orthorhombic TaRuNiCo [Pmmm] by PET-OMat-S (machine-learned potential) (remark: without LO-TO splitting) => highest optical phonon frequency at Γ 250 1/cm
orthorhombic TiVGe2Si2 [F222] by DFT (PBEsol) => volume per atom 14.0 A^3/atom
trigonal Si3Ge2Sn [P3m1] by DFT (PBEsol) => bulk modulus 72 GPa
rhombohedral CaB2SnO6 [R-3], at a pressure of 6 GPa by DFT (PBEsol) => a 4.838 Å, unit-cell edge length c 15.59 Å, crystal density 4.358 g cm⁻³, mean distance to the closest neighbouring atom 1.536 Å, shortest O nearest-neighbour distance 1.376 Å, longest center-to-vertex distance in the O coordination polyhedron 1.376 Å [experiment: CaB2SnO6 (nordenskioldine, dolomite type, R-3) at ambient pressure: a = 4.857, c = 16.066 Å; CaB2SnO6 (nordenskiöldine, R-3) at ambient pressure: density = 4.2 g/cm³]
orthorhombic Al4PAs2Sb [Pmm2], uniaxial ε_[001] = +1%, ε⊥ = 0 by DFT (PBEsol) => mean distance to the closest neighbouring atom 2.474 Å, shortest Al nearest-neighbour distance 2.420 Å, longest center-to-vertex distance in the Al coordination polyhedron 2.620 Å
orthorhombic Y3Ni4In4 [Immm] by DFT (PBE) => net magnetic moment μ 0.00 μB per atom
monoclinic AlW2Mo3 [Pm], under biaxial strain of +2% in the (100) plane by DFT (r2SCAN) => density of states within about 0.2 eV of the Fermi energy 0.534 states/eV per atom, E_strained − E_unstrained 17.29 meV atom⁻¹, ⟨σ∥⟩ (tension positive) 8.708 GPa
orthorhombic MgZn2O3 [Cmc21], under biaxial strain of +1.5% in the (001) plane by DFT (PBE) => volume per atom 12.5 A^3/atom
BaAgAs [P63/mmc] by TPSS => volume per atom 27.8 A^3/atom [experiment: volume = 27.32 Å³/atom (diffraction)]
WSSe, two-dimensional crystal by MACE-MPA-0 (machine-learned potential) => mean in-plane stiffness (2D Young's modulus) 86.61 N/m
tetragonal Zr2Ni [I4/mcm], under biaxial strain of -2.4% in the (001) plane by DFT-LDA => relative change in the (001) interplanar spacing 2.867 %
ReSn2S3Se3 [P3m1] by rev-vdW-DF2 => density of states within about 0.2 eV of the Fermi energy 0.415 states/eV per atom
monoclinic Hf2GeSiO8 [C2] by DFT (PBE) => volume per atom 23.8 A^3/atom
trigonal Hg3STe2 [P3m1], +1.5% [0001] uniaxial strain by DFT-LDA => volume per atom 30.7 A^3/atom
orthorhombic Ba2SrTi3O9 [Cmmm], -3.6% [010] uniaxial strain by rigid-ion Morse (force field) => volume per atom 12.4 A^3/atom
tetragonal KScTi2O6 [I-42m] by DFT (PBE) => mh* (harmonic average over directions) 1.065 m_0